DFT results

r2SCAN run on Y2BiTe (R-3m), (11-20) surface, 6.6 Å film finished: calculated band-gap energy = 0.0 eV
HSE03 run on SrMgLaIn (F-43m), (110) surface, 11.2 Å film finished: calculated band-gap energy = 0.0 eV
HSE06 run on Al2GeSe (I-42d), (110) surface, 4.1 Å film finished: calculated band-gap energy = 2.0 eV
optPBE-vdW run on Pb3Sn2S3Se2 (I4mm), (100) slab, 8.4-Å-thick slab finished: calculated band-gap energy = 0.9 eV
r2SCAN run on Ti2Ru3Ga (P-3m1) finished: calculated band-gap energy = 0.0 eV
HSE06 run on Ti2V3Si4 (P21/c) finished: calculated band-gap energy = 0.0 eV
HSE06 run on Mg4ZnCd5Se8Te2 (Cm) finished: calculated band-gap energy = 1.6 eV
WC run on ordered GaP0.5As0.5 (P2_1/m), (010) slab, 17.6-Å-thick slab finished: calculated band-gap energy = 0.6 eV; vs experiment: bulk GaP0.5As0.5 (alloy, F-43m): band gap = 2.0 eV (300 K)